DFT results

ordered Sc0.75In0.25N (C2/m, monoclinic), C2/m ordering, 42% unlike pairs; AM05; calculated energy band gap: 0.68 eV
CsCl-type TiPd; DFT-r2SCAN; volume per atom: 15.8 Å^3/atom [measured: volume = 16.08 Å³/atom (diffraction)]
Ag2AuSn (P3m1, trigonal); RPBE; average DOS within approximately ±0.2 eV of the Fermi level: 0.326 states/eV per atom; Fermi velocity averaged over the Fermi surface: 10.55 10⁵ m/s
LuTaS2Se2 (Pm); DFT (LDA) (remark: doubtful: it includes the strain energy of another functional's geometry); formation energy from the elements: -1.27 eV per atom
ditantalum pentoxide (C2/m, monoclinic), +1.6% axial strain along [010] at fixed cross-section; DFT-PBEsol; average nearest-neighbor distance ⟨d_NN⟩: 1.884 Å; shortest O–neighbor distance in the first coordination shell: 1.858 Å; longest O–X distance (X = first-shell neighbor): 2.072 Å
Ca2ZnO3 (P-6m2); SevenNet-0 (machine-learned potential); formation energy from the elements: -2.35 eV per atom
vanadium(II) selenide (P63/mmc, hexagonal), lattice parameters set to VS values; DFT (LDA); average DOS within approximately ±0.2 eV of the Fermi level: 0.616 states/eV per atom; Fermi velocity averaged over the Fermi surface: 4.036 10⁵ m/s
WMo (Ama2), +2.4% biaxial strain in the (010) plane; PET-OMAD-S (machine-learned potential); volume per atom: 16.1 Å^3/atom
RhCuAl4 (I422, tetragonal), ε_[110] = +1%, uniaxial; AM05; calculated energy band gap: 0.00 eV
Y2CoAgBi2 (R3m, rhombohedral), +2% equibiaxial strain in (0001), other strain components zero; MACE-MPA-0 (machine-learned potential); E_strained − E_unstrained: 8.222 meV per atom; mean in-plane stress σ_∥ (positive = tensile): 2.520 GPa
ZrSSe (P3m1, trigonal); rev-vdW-DF2; volume per atom: 23.8 Å^3/atom
TiNiSi (F-43m, cubic), lattice parameters set to VNiSi values; rev-vdW-DF2; max. atomic spin moment m_s: 0.000 Bohr magnetons
TiMoSi4 (Amm2, orthorhombic), +3% (001) biaxial strain; rev-vdW-DF2; calculated energy band gap: 0.00 eV
Ge2STe (Cm), -1% biaxial strain in the (100) plane; DFT-PBE; volume per atom: 25.0 Å^3/atom
silicon dicarbide (P-3m1, trigonal), -1% (0001) biaxial strain; DFT-PBEsol; a: 2.885 Å; lattice parameter c: 7.442 Å; volumetric mass density: 3.226 g/cc; average nearest-neighbor distance ⟨d_NN⟩: 1.626 Å; shortest Si–neighbor distance in the first coordination shell: 1.820 Å; longest Si–X distance (X = first-shell neighbor): 1.820 Å
InNbS4 (R-3m, rhombohedral), under 20 GPa; PET-OMat-S (machine-learned potential); volume per atom: 15.9 Å^3/atom
ordered Ga0.5Al0.5 (C2/m, monoclinic), +2% (001) biaxial strain; DFT (LDA); Fermi velocity averaged over the Fermi surface: 12.95 10⁵ m/s
hausmannite (manganomanganic oxide), +2% (100) biaxial strain; DFT-PBEsol (remark: not the ground state); magnetic moment per atom: 1.85 Bohr magnetons per atom [measured: unstrained Mn3O4 (body-centred tetragonal, I41/amd): saturation moment per atom = 0.264 μB]
ordered W0.5Mo0.5Te2 (P21/m, monoclinic), +1.5% shear deformation between [100] and [010]; PBE+D3(BJ); average DOS within approximately ±0.4 eV of the Fermi level: 0.334 states/eV per atom; E_strained − E_unstrained: 0.913 meV per atom; shear stress τ: 0.802 GPa
TlAlPAs (R3m, rhombohedral), lattice parameters set to InAlPAs values; DFT-PBE; calculated energy band gap: 0.00 eV
GST-124, two-dimensional structure, strained +2% along both in-plane axes; DFT-PBE (remark: doubtful); E_vac − E_VBM: 4.69 eV
SbVTe4, two-dimensional structure, uniaxially strained in-plane by -1.5%, normal to a shortest lattice vector; DFT-PBE; a: 3.783 Å; cell length b: 7.217 Å; average nearest-neighbor distance ⟨d_NN⟩: 2.763 Å; vertical distance between the top and bottom atoms: 3.457 Å; shortest Te–neighbor distance in the first coordination shell: 2.705 Å; longest Te–X distance (X = first-shell neighbor): 2.984 Å
carborundum (R-3m, rhombohedral); GFN1-xTB (tight binding); volume per atom: 12.2 Å^3/atom [measured: SiC (R3m): volume = 10.33 Å³/atom (diffraction)]
ordered Sn0.4Ge0.3Si0.3 (Imm2, orthorhombic); DFT-PBE (remark: doubtful); average DOS within approximately ±0.2 eV of the Fermi level: 0.078 states/eV per atom